First-principles data

BC8 Si ([110] axis strained uniaxially by -3%) was studied in TM, where its V/N equals 17.4 Å³ per atom. In experiments on unstrained Si (Ia-3), the volume is 18.26 Å³/atom (diffraction).

PtCu6In (space group P-6m2) was studied in PET-OMat-S (machine-learned potential), where its V/N equals 13.5 Å³ per atom.

GeIn4STe6 (space group No. 164) (under biaxial strain of -2% in the (0001) plane) was studied in r²SCAN+rVV10, where its V/N equals 28.9 Å³ per atom.

Within DFT (r2SCAN), Sc2Rh4Pd2B (space group No. 139) is found to have a V/N of 14.3 Å³ per atom.

ordered Mg0.8Hg0.2Te (space group No. 166) (under an applied pressure of 4 GPa) was studied in MACE-MPA-0 (machine-learned potential), where its V/N equals 25.3 Å³ per atom.

La2Cd2Ge (space group No. 63) ([100] axis strained uniaxially by +0.75%) was studied in DFT (r2SCAN), where its V/N equals 28.5 Å³ per atom.

Within LAK, SrNbPO2 (space group No. 123) is found to have a V/N of 17.0 Å³ per atom.

Within PET-MAD-S 1.6 (machine-learned potential), NaSnAs (space group No. 186) is found to have a V/N of 26.9 Å³ per atom.